- tetragonal ZrTa2Nb3 (P4/mmm): rev-vdW-DF2 volume per atom 18.6 Å³ per atom
- cubic SrCaRuH6 (F-43m): DFT (r2SCAN) volume per atom 11.3 Å³ per atom
- monoclinic GaBiS2 (P2/c): PET-OMat-S (machine-learned potential) volume per atom 23.3 Å³ per atom
- V2AlC MAX phase, +3% uniaxial strain along [1-100]: optB88-vdW volume per atom 12.4 Å³ per atom
- trigonal In2AlP2As (P-3m1): PET-OMat-S (machine-learned potential) volume per atom 20.3 Å³ per atom
- tetragonal B2PAs (P-4m2): DFT (PBEsol) volume per atom 12.5 Å³ per atom
- cubic Ti3Sn (Pm-3m): PET-MAD-S 1.6 (machine-learned potential) volume per atom 18.0 Å³ per atom
- CdZn3S3Te (Cm), +1.5% uniaxial strain along [100]: hybrid DFT (HSE06) volume per atom 23.5 Å³ per atom
- rhombohedral K3AuC4N4 (R3c): vdW-DF3-opt2 volume per atom 19.3 Å³ per atom
- zinc-blende CdSe (F-43m), +1.2% biaxial strain in the (110) plane: SCAN+rVV10 volume per atom 28.7 Å³ per atom [lab value: unstrained CdSe (P63mc): volume = 28.05 Å³/atom (diffraction)]
- tetragonal CaMg2Au2 (I4/mmm): MACE-MPA-0 (machine-learned potential) volume per atom 22.8 Å³ per atom
- B2 CaTe, at 1.5 GPa: DFT (r2SCAN) volume per atom 29.1 Å³ per atom [lab value: CaTe (Fm-3m) at ambient pressure: volume = 31.93 Å³/atom (diffraction)]
- rhombohedral LaAl4AgS8 (R3m): LC-ωPBE volume per atom 20.1 Å³ per atom
- monoclinic In2Cu (C2/c): hybrid DFT (HSE06) volume per atom 20.7 Å³ per atom
- orthorhombic ordered Sn0.1Ge0.9 (Imm2): DFT (r2SCAN) volume per atom 24.0 Å³ per atom
- monoclinic In5N2PSbAs (Cm): DFT (r2SCAN) volume per atom 22.9 Å³ per atom